{"formula": "RbVN2", "sg": "P4/nmm, no. 129", "xc": "r²SCAN+rVV10", "net magnetic moment [μB per atom]": 0.0}
{"formula": "ScNbC2", "sg": "P4/mmm, no. 123", "case": "no spin", "xc": "r2SCAN", "formation energy [eV per atom]": -0.7}
{"formula": "NaGeIrO4", "sg": "P4_122, no. 91", "xc": "r2SCAN", "density [g/cm³]": 7.27, "energy above competing phases [meV/atom]": 55, "cohesive energy [eV/atom]": 4.83}
{"formula": "KPt2Ge2", "sg": "I4/mmm, no. 139", "xc": "r2SCAN", "formation energy [eV per atom]": -0.5}
{"formula": "Sr2Mn2CmO7", "sg": "I4/mmm", "xc": "r2SCAN", "largest atomic moment [μB]": 6.64, "magnetisation [T]": 0.00, "size of the spin polarisation at Fermi level [%]": 100, "lead of parallel spins over the best other order [meV per magnetic atom]": -7}
{"formula": "CsFeBr4", "sg": "P-1, no. 2", "xc": "r²SCAN+rVV10", "volume [Å³ per atom]": 34, "measured": "CsFeBr4 (Pnma): volume 36.72 Å³/atom (299 K, diffraction)"}
{"formula": "Cs4K3Fe2F11", "sg": "I4/mmm, no. 139", "xc": "r²SCAN+U", "volume [Å³ per atom]": 20}
{"formula": "CsPt2O3", "sg": "P-3m1, no. 164", "xc": "r²SCAN+rVV10", "static dielectric constant": 9}
{"formula": "K2Na2OCl2", "sg": "I4/mmm", "xc": "r2SCAN", "formation energy [eV per atom]": -1.8}
{"formula": "CsLa2I5", "sg": "I4/mcm, no. 140", "xc": "r²SCAN+rVV10", "net magnetic moment [μB per atom]": 0.0}
{"formula": "LiSmS2", "sg": "R-3m, no. 166", "xc": "vdW-DF-cx", "density [g/cm³]": 4.42, "energy above competing phases [meV/atom]": 9}
{"formula": "LiAg3I4", "sg": "P-43m, no. 215", "xc": "r²SCAN+rVV10", "formation energy [eV per atom]": -0.5}
{"formula": "Na2PtO2", "sg": "Immm", "xc": "r²SCAN+rVV10", "density [g/cm³]": 6.81, "energy above competing phases [meV/atom]": -17, "cohesive energy [eV/atom]": 4.07}
{"formula": "BeCN2", "sg": "I-4m2", "xc": "r2SCAN", "density [g/cm³]": 2.15, "energy above competing phases [meV/atom]": 57, "cohesive energy [eV/atom]": 5.79}
{"formula": "YAgPb", "sg": "P-62m, no. 189", "xc": "r2SCAN", "formation energy [eV per atom]": -0.5}
{"formula": "LiNi2AlO6", "sg": "C2/m, no. 12", "xc": "r²SCAN+rVV10", "density [g/cm³]": 4.46, "energy above competing phases [meV/atom]": 76, "cohesive energy [eV/atom]": 4.97}
{"formula": "Ni3O2(AsO4)", "sg": "P-1", "xc": "r²SCAN+U", "volume [Å³ per atom]": 10}
{"formula": "tin disulfide (SnS2)", "sg": "I-42d, no. 122", "xc": "r2SCAN", "density [g/cm³]": 3.50, "cohesive energy [eV/atom]": 3.47, "measured": "SnS2 (P-3m1): cohesive energy 3.49 eV per atom (heats of formation); SnS2 (hexagonal, P-3m1): density 4.51 g/cm³"}
{"formula": "Cs2Ag2BeP2", "sg": "C2/m, no. 12", "xc": "r2SCAN", "electronic permittivity by r2SCAN": 4.40}
{"formula": "LiCo2FeS4", "sg": "C2", "xc": "r²SCANh", "net magnetic moment [μB per atom]": 0.0}
{"formula": "WOF2", "sg": "Ima2, no. 46", "xc": "r²SCAN+rVV10", "density [g/cm³]": 7.05, "energy above competing phases [meV/atom]": 186, "cohesive energy [eV/atom]": 5.58}
{"formula": "Cs3SrCa2Bi3", "sg": "Pmmn, no. 59", "xc": "HSE06", "calculated least direct gap [eV]": 1.58}
{"formula": "hexagonal zirconium monoxide", "sg": "P-62m, no. 189", "xc": "PBE", "bulk modulus [GPa]": 197}
{"formula": "La3NiBi4Te2", "sg": "P4/nmm, no. 129", "xc": "r2SCAN", "calculated band gap [eV]": 0.0}
{"formula": "CsGaBr3", "sg": "Fm-3m, no. 225", "xc": "r²SCAN+rVV10", "net magnetic moment [μB per atom]": 0.0}
{"formula": "barium nitride hydride (Ba2NH)", "sg": "R-3m, no. 166", "xc": "derived from G0W0 with the Bethe-Salpeter equation (from r²SCAN)", "calculated mismatch between the optical gap and 3.1 eV [eV]": 1.49}
{"formula": "CsKTe", "sg": "F-43m, no. 216", "xc": "r2SCAN", "density [g/cm³]": 3.09, "cohesive energy [eV/atom]": 2.46}
{"formula": "Mg2ScO2(BO3)", "sg": "Pm, no. 6", "xc": "r2SCAN", "density [g/cm³]": 3.38, "energy above competing phases [meV/atom]": 30, "cohesive energy [eV/atom]": 6.23}
{"formula": "MnFeO2", "sg": "I41/a", "xc": "r²SCAN+U", "largest atomic moment [μB]": 4.18, "magnetisation [T]": 0.00, "lead of parallel spins over the best other order [meV per magnetic atom]": -53}
{"formula": "SrCu2", "sg": "P6/mmm, no. 191", "xc": "r2SCAN", "volume [Å³ per atom]": 22}
{"formula": "CuNiS6", "sg": "P2_12_12, no. 18", "xc": "r²SCAN+rVV10", "net magnetic moment [μB per atom]": 0.0}
{"formula": "Ca4P2O", "sg": "I4/mmm, no. 139", "xc": "r²SCANh", "calculated band gap [eV]": 2.1}